Compound & Symmetry & Case & Theory & IP [eV] & experimental value \\
\hline
AlGaIn3P5 & #160 & (11-20) surface plane, 4.0 Å slab & HSE03 & 5.9 & - \\
SiO2 & #4 & (100) surface plane, 13.1 Å slab & PBE & 6.5 & SiO2 (amorphous): ionisation energy = 9.4 eV \\
HfPbS3 & #62 & (010) surface plane, 7.6 Å slab & HSE06 & 6.8 & - \\
2H-WTe2 & P63/mmc & sheet, 2 layers & PBE & 4.6 & - \\
AlAs & - & (110) surface plane, 10.0 Å slab & MS2 & 5.6 & AlAs (F-43m): ionisation energy = 6 eV \\
ZnMgSe2 & #160 & (11-20) surface plane, 16.6 Å slab & HSE06@PBE & 6.6 & - \\
LiI & Fm-3m & (110) surface, 4.3 Å film & PBEsol & 6.0 & LiI (Fm-3m): ionisation energy = 7.3 eV (photoemission threshold) \\
HgTe & P3221 & (10-10) surface, 15.1 Å film & PBE & 5.2 & HgTe (F-43m): ionisation energy = 5.5 eV (photoelectric threshold) \\
KInS2 & R-3m & (11-20) surface, 7.8 Å film & HSE06@PBE & 5.9 & - \\
GaInAg2Se4 & #82 & (100) surface plane, 12.0 Å slab & PBE+D3 & 5.5 & - \\
AuPS4 & I-4 & (100) surface, 13.1 Å film & PBEsol & 5.5 & - \\
orthorhombic GeS & Pnma & sheet, 3 layers & revPBE & 4.8 & GeS (orthorhombic layered, Pnma): ionisation energy = 5.74 eV (XPS) \\
In2PAs & #122 & (110) surface plane, 8.6 Å slab & PBE & 5.1 & - \\
SnCd2O4 & #55 & (010) surface plane, 10.0 Å slab & HSE06@PBE & 7.2 & - \\
chalcopyrite CdGeAs2 & I-42d & (110) surface, 8.4 Å film & PBEsol+D3(BJ) & 5.0 & - \\
CaLi2SiO4 & #121 & (100) surface plane, 5.0 Å slab & PBEsol & 6.6 & - \\